B2 Hf1 Mg1 O6 in R-3; DFT (r2SCAN); calculated lowest direct bandgap 5.741 eV
half-Heusler TiPtGe in F-43m, +2.4% uniaxial strain along [001]; r2SCANh; calculated lowest direct bandgap 2.431 eV
wurtzite MgSe; DFT-PBEsol; calculated lowest direct bandgap 2.524 eV; vs lab value: MgSe (zinc blende, F-43m): band gap = 4.05 eV (300 K)
ScGe2SbSe5 in P3m1; HSEsol; calculated lowest direct bandgap 0.954 eV
Hf1 Se2 Te2 Zr1, nanosheet, biaxial strain ε<sub>∥</sub> = +1.5%; DFT-PBE (remark: doubtful: the gap is so narrow that the bands may be crossed or inverted); calculated lowest direct bandgap 0.074 eV
C8 Ge1 Si7 in P3m1, [0001] axis strained uniaxially by +0.75%; PBE+D3(BJ); calculated lowest direct bandgap 3.327 eV
Bi1 O4 Ta1 in Cmmm, constrained to the BiVO<sub>4</sub> lattice; optB88-vdW; calculated lowest direct bandgap 1.230 eV; vs lab value: unstrained Bi1 O4 Ta1 (P-1): band gap = 2.77 eV (powder, UV-visible diffuse reflectance)
CdS in P63mc, on the lattice of CdSe; PBEsol0; calculated lowest direct bandgap 2.062 eV; vs lab value: unstrained CdS (hexagonal, P63mc): band gap = 2.42 eV
BN in Fmm2; rVV10; calculated lowest direct bandgap 4.528 eV; vs lab value: BN (hexagonal (h-BN), P63/mmc): smallest direct gap = 6.4 eV (film, 300 K, photocurrent spectroscopy)
C1 Si1 in P3m1; GW (G0W0 from PBEsol); calculated lowest direct bandgap 3.842 eV; vs lab value: C1 Si1 (3C, F-43m): smallest direct gap = 6.0 eV (298 K)
Fe1 Li2 P2 Te6 in P312; r2SCAN+rVV10; calculated lowest direct bandgap 0.259 eV
Mo1 Se2 Te2 W1 in P3m1, [11-20] axis strained uniaxially by -1.5%; DFT (r2SCAN); calculated lowest direct bandgap 1.255 eV
wurtzite GaN in P6<sub>3</sub>mc, +3.6% biaxial strain parallel to (11-20); GW (G0W0 from PBE); calculated lowest direct bandgap 2.134 eV; vs lab value: unstrained GaN (wurtzite, P63mc): band gap = 3.44 eV (300 K)
Nb1 O10 Ta3 in Pm; BLYP; calculated lowest direct bandgap 2.817 eV
Al3 As2 P1 in I-4m2, +3.6% axial strain along [001] at fixed cross-section; HSE06@PBE; calculated lowest direct bandgap 2.521 eV
Ge3 N8 Zr3 in Imm2, [001] axis strained uniaxially by -1%; DFT-PBEsol; calculated lowest direct bandgap 0.995 eV
Al2 Ga1 In1 P4 in P3m1, under biaxial strain of +3% in the (0001) plane, other dimensions fixed; PBE0; calculated lowest direct bandgap 2.299 eV
Ca1 Cd1 F4 in Cmmm; PBE0; calculated lowest direct bandgap 7.445 eV
Sr3ZrSn2O9 in Cmmm, on the lattice of Ba3ZrSn2O9; HSE06@PBE; calculated lowest direct bandgap 3.688 eV
Al3 In1 Sb4 in Amm2, [001] axis strained uniaxially by +1%; HSE06@PBE; calculated lowest direct bandgap 1.303 eV
Cd1 O6 Si2 Zn1 in Cm, +1.5% biaxial strain parallel to (010); PBE+D3; calculated lowest direct bandgap 1.168 eV
hexagonal La2O3 in P-3m1, +1% uniaxial strain along [1-100]; DFT-PBE; calculated lowest direct bandgap 3.966 eV; vs lab value: La2O3 (C-form, Ia-3): optical gap = 5.6 eV (film, onset of strong absorption, UV absorption edge)
In2Ga3Al3N8 in Pm, -3% biaxial strain in the (001) plane, other dimensions held; DFT-PBEsol; calculated lowest direct bandgap 1.038 eV
Al4 Cd1 O7 in C2/c, +2.4% axial strain along [100] at fixed cross-section; DFT-PBEsol; calculated lowest direct bandgap 3.054 eV